Computed values

- Ba4GeAs4 (P-43n): r2SCAN+rVV10 volume 33.4 Å³/atom; vs measured: volume 33.56 Å³/atom (diffraction)